## CsZn4P2As (P4/mmm)
r²SCAN results
V/N: 22 Å^3/atom

## GaAlPAs (R3m), -2% uniaxial strain along [0001]
HSE results
V/N: 21 Å^3/atom

## YCdInO4 (R3m)
AM05 results
V/N: 15 Å^3/atom

## Hf$_2$ZrCN$_2$ (P3m1), +3% [11-20] uniaxial strain
HSE12s results
V/N: 12 Å^3/atom

## L12 TiPd$_3$, +1.5% [111] uniaxial strain
r²SCAN results
V/N: 15 Å^3/atom
lab value: unstrained TiPd3 (Pm-3m): volume 13.94 Å³/atom (diffraction)

## TiMo$_3$Se$_2$Te$_6$ (P3m1), -2% [1-100] uniaxial strain
r2SCAN+rVV10 results
V/N: 25 Å^3/atom

## InGaSe$_2$ (C2/c)
GGA-PBEsol results
V/N: 25 Å^3/atom

## LaInO$_3$ (P6$_3$/mmc), -1% [11-20] uniaxial strain
r2SCAN+SOC results
V/N: 16 Å^3/atom
lab value: unstrained LaInO3 (Pnma): volume 13.97 Å³/atom (295 K, diffraction)